At the r²SCAN+rVV10 level, Sb3AsS6 in Pmc2_1, #26 shows a computed minimum direct energy gap of 1.05 eV.

In the lab, Sb2O3 (Fd-3m) shows a volume of 17.10 Å³/atom (diffraction). According to r²SCAN+rVV10, Sb2O3 in P2_1/c, #14 (spin-restricted) has a V/N of 17.3 Å3/atom.